Calculated properties

crystal; symmetry; system; functional; remark; result; experiment
ScRu4Sn6; I-42m; -; BEEF-vdW; -; D(E) averaged from about 0.4 eV below to about 0.4 eV above EF 0.598 states/eV per atom; -
HfSb2; I4/mcm; substitutional Ta impurity at the Hf site, 1 in 8; GAM; -; D(E) averaged from about 0.4 eV below to about 0.4 eV above EF 0.442 states/eV per atom; -
VSn3S6Se2; Cm; neutral Sn vacancy (next to 4 S and 2 Se), 24-atom cell; LDA; -; "total spin moment per cell 0.000 Bohr magnetons; highest spin moment of any atom 0.001 Bohr magnetons"; -
delta-Pd2Al3; P-3m1; Zr substituting for Al (6-fold site), 5.56% Zr; r²SCAN; -; D(E) averaged from about 0.4 eV below to about 0.4 eV above EF 0.272 states/eV per atom; -
AlP3; R-3m; (10-11) facet, 10.2 Å film; HSE06; doubtful: it includes the strain energy of another functional's geometry; surface energy γ 0.49 J/m2; -
CaInAlS4; Cmcm; neutral Ca-on-In antisite, 28-atom cell, from the pure elements; HSE06; doubtful: it includes the strain energy of another functional's geometry; defect formation enthalpy ΔHf -0.91 eV; -
AgBO2; C2/c; (001) surface, 5.7 Å film; GW (G₀W₀@r2SCAN); -; calculated direct band gap 5.559 eV; -
Sc3RhPt3; R-3; substitutional Au impurity at the Rh site (14-fold site), 1 in 4; r²SCAN; -; "cell length a 12.28 angstrom; length of lattice vector c 5.557 angstrom; mean distance between the dopant and its 14 nearest neighbours 2.994 angstrom; relative variation of the volume per atom 0.752 %"; -
BaPtAs2O8; C2/m; neutral O vacancy (site 2 of 3), 36-atom cell, from the pure elements; MS1; doubtful: it includes the strain energy of another functional's geometry; defect formation enthalpy ΔHf 1.83 eV; -
Pt4Pd4Zn; I4/mmm; -; PET-OMat-S (machine-learned potential); -; atomic volume 15.3 Å³ per atom; -
Te2As2Se; -; nanosheet; PBEsol; -; CBM depth below vacuum 4.15 eV; -
eulytite (Bi4Si3O12); -; substitutional Sc impurity at the Bi site, 1 in 8; SCAN+rVV10; -; "calculated width of the largest electronic gap close to EF 4.190 eV; calculated HOMO-LUMO energy gap ΔEHL 4.190 eV"; undoped Bi4Si3O12 (I-43d): optical gap 4.35 eV (single crystal, transmission cut-off wavelength)